Crystal & Symmetry & Case & Functional & Calculated band gap Eg [eV] & lab value \\
\hline
FeNiB₂ & I4̄m2, #119 & - & LDA & 0.00 & - \\
WMo₃Se₄Te₄ & Imm2, #44 & (010) biaxial strain, ε = +2.25% & rev-vdW-DF2 & 0.54 & - \\
ZrReS₄ & P6̄m2, #187 & - & LDA+SOC & 0.00 & - \\
WMoSSe₃ & P3m1, #156 & under +3% shear between [11̄00] and [112̄0] & HSE06@PBE & 1.29 & - \\
C14 TaCr₂ & - & - & PBEsol & 0.00 & - \\
rock-salt RbH & - & (001) biaxial strain, ε = -1% & PBEsol & 2.67 & unstrained RbH (Fm-3m): optical gap = 4.91 eV (at an unstated temperature, by optical transmission) \\
Rb₄GaTaF₁₂ & P3̄m1, #164 & - & HSE06 & 6.19 & - \\
YGaN2 & P4/mmm & at 3 GPa & PBE & 0.00 & - \\